{"compound": "trigonal La₃Pd₉PtB₂", "space_group": "P-3m1", "method": "r²SCAN", "interband ε2 (3 eV)": 12, "interband ε2 (5 eV)": 8.4}
{"compound": "tetragonal Ca₂PtGa₁₀", "space_group": "I4/mmm", "method": "r²SCAN", "volume [Å³ per atom]": 19.2}
{"compound": "monoclinic CsTlHgS₂", "space_group": "P2/c", "method": "r²SCAN+rVV10", "mean electron effective mass [electron masses]": 0.40}
{"compound": "trigonal FeAsO₄", "space_group": "P3₁21", "measured": "FeAsO4 (P21/c): formation enthalpy = -899 kJ/mol (298.15 K, calorimetry)", "method": "r²SCAN+U", "formation energy [eV per atom]": -1.52}
{"compound": "Ba3Mg4Ga4", "space_group": "Immm", "method": "r²SCAN", "nearest neighbours (Ga–Ga) [Å]": 2.54, "nearest neighbours (Mg–Ga) [Å]": 2.76, "nearest neighbours (Ba–Ga) [Å]": 3.63}
{"compound": "tetragonal TiTe", "space_group": "I4₁md", "method": "r²SCAN", "electrons per atom (filled shells, Ti 3d)": 3.1, "band centre from the Fermi level (filled shells, Ti 3d) [eV]": -1.98, "electrons per atom (filled shells, Te 5s)": 1.7, "band centre from the Fermi level (filled shells, Te 5s) [eV]": -12.68, "electrons per atom (filled shells, Te 5p)": 4.4, "band centre from the Fermi level (filled shells, Te 5p) [eV]": -4.45}
{"compound": "tetragonal Zr₄Al", "space_group": "I4/m", "method": "r²SCAN", "volume [Å³ per atom]": 21.7}
{"compound": "monoclinic Sr₂CuAu₆Sn", "space_group": "C2/m", "method": "r²SCAN", "interband ε2 (3 eV)": 6.6, "interband ε2 (5 eV)": 4.3}
{"compound": "monoclinic Sr₂MgIn₂", "space_group": "C2/m", "method": "r²SCAN", "width of hyperbolic range [eV]": 0.00, "mean interband ε2 from 800 to 2500 nm": 25}
{"compound": "tetragonal CoMnTe₂", "space_group": "P-4m2", "method": "HSE06", "theoretical least direct gap [eV]": 0.85}
{"compound": "monoclinic Tl₂AgBiBr₆", "space_group": "P2₁/c", "method": "r²SCAN+rVV10", "formation energy [eV per atom]": -0.81}
{"compound": "ZnTiF6·6H2O", "space_group": "R-3", "method": "r²SCAN+rVV10", "volume [Å³ per atom]": 9.6}
{"compound": "monoclinic BaAg₂SnF₈", "space_group": "P2/m", "method": "r²SCAN", "formation energy [eV per atom]": -2.56}
{"compound": "orthorhombic Ba₂CaBi₂", "space_group": "Cmc2₁", "method": "r²SCAN+SOC", "valence spin splitting [meV]": 34, "valence spin splitting coefficient α [eV Å]": 0.68, "conduction spin splitting [meV]": 0.00, "conduction spin splitting coefficient α [eV Å]": 0.06}
{"compound": "monoclinic Cu₂AgZn₆", "space_group": "C2/m", "method": "r²SCAN", "electrons per atom (filled shells, Cu 3d)": 9.8, "band centre from the Fermi level (filled shells, Cu 3d) [eV]": -3.46, "electrons per atom (filled shells, Ag 4d)": 9.9, "band centre from the Fermi level (filled shells, Ag 4d) [eV]": -5.40, "electrons per atom (filled shells, Zn 3d)": 10, "band centre from the Fermi level (filled shells, Zn 3d) [eV]": -8.02}
{"compound": "orthorhombic PuTaN₃", "space_group": "Pnma", "method": "r²SCAN", "volume [Å³ per atom]": 12.4}